DFT results

Compound	Space group	System	experiment	Theory	Static ε$_r$
strontium aluminum niobate	Fm$\bar{3}$m, #225	+3% strain applied along the [111] axis	unstrained Sr2AlNbO6 (Fm-3m): static permittivity = 18.7 (polycrystal, 90 K, capacitance bridge)	r²SCAN	29